First-principles data

Measurements on Sb2Se3 (Pnma) find a volume of 26.92 Å³/atom (diffraction). When rhombohedral Sb2Se3 (R-3m, rhombohedral) is calculated with PBE+D3(BJ), the average volume per atom is 26.1 A^3/atom.